Calculated properties

We ran GFN1-xTB (tight binding) on 2H-MoSSe (+1% biaxial strain in the (0001) plane) (remark: doubtful: it relaxed to a cell whose proportions differ from the given one's by over 8%) and found that its strain energy per atom is 1.979 meV/atom and its average in-plane stress (tensile positive) is 1.643 GPa. We ran PET-OMAD-S (machine-learned potential) on CaMg2Sb2 [P-3m1] (at 1 GPa) and found that its cell volume per atom is 27.0 Å³ per atom. Experiment gives CaMg2Sb2 (P-3m1) at ambient pressure a volume of 28.51 Å³/atom (diffraction). When SrAgTeF [P4/nmm] (on the lattice of BaAgTeF) is calculated with DFT-PBEsol, the average nearest-neighbor distance is 2.733 Å and the average nearest-neighbor distance at the 4-coordinate Sr site is 2.573 Å. We ran SevenNet-0 (machine-learned potential) on ZrAgCuAl [P4mm] (remark: without LO-TO splitting) and found that its highest Γ-point phonon frequency is 301 1/cm. We ran DFT-r2SCAN on AlWMoNi [F-43m] and found that its density of electronic states g(E) within roughly 0.2 eV on either side of the Fermi level is 0.776 states/eV per atom, its average v_F is 3.253 10⁵ m/s, its arithmetic mean of the Voigt and Reuss shear moduli is 75.51 GPa, its aggregate Young's modulus Y (VRH) is 203.6 GPa, its elastic stiffness constant C11 is 282.7 GPa and its elastic stiffness constant C12 is 194.1 GPa. When InAlN2 [R3m] (-1.6% biaxial strain in the (0001) plane) is calculated with DFT-r2SCAN, the calculated energy gap is 1.19 eV. In experiments on Al0.5In0.5N (alloy, wurtzite, P63mc), the optical gap is 2.56 eV (film, sputtered on sapphire, degenerate n-type 10^20-10^21 cm-3, Burstein-Moss shifted). When rutile-type IrO2 is calculated with DFT-PBE, the density of electronic states g(E) within roughly 0.2 eV on either side of the Fermi level is 0.473 states/eV per atom. We ran PET-OMAD-S (machine-learned potential) on Ru2Al3 [I4/mmm] (remark: without LO-TO splitting) and found that its highest Γ-point phonon frequency is 391 1/cm. We ran DFT-PBEsol on Mo [Im-3m] and found that its density of electronic states g(E) within roughly 0.2 eV on either side of the Fermi level is 0.621 states/eV per atom, its average v_F is 7.984 10⁵ m/s, its isotropically averaged Drude plasma energy is 8.808 eV and its direction-averaged ρλ is 5.900 10⁻¹⁶ Ω m². In experiments on Mo (Im-3m), the plasma energy is 7.5 eV. In experiments on Mo (Im-3m), the product of resistivity and mean free path is 6.2 10⁻¹⁶ Ω m² (film, 295 K, by Fuchs' model, Fuchs-Sondheimer fit of resistivity against thickness). When Pt2Mo-type VNi2 [Immm] is calculated with DFT-PBEsol, the polycrystalline shear wave velocity is 3.416 km/s and the elastic Debye temperature θ_D is 512.2 K. We ran DFT-r2SCAN on A15 V3Co and found that its lowest ω_opt(Γ) (< 0 if imaginary) is 171.2 1/cm. We ran DFT-r2SCAN on W (-3% biaxial strain in the (001) plane) and found that its intrinsic resistivity at 300 K is 4.9 μΩ cm. When unstrained W (Im-3m) is measured, the resistivity is 5.5 μΩ cm (bulk value).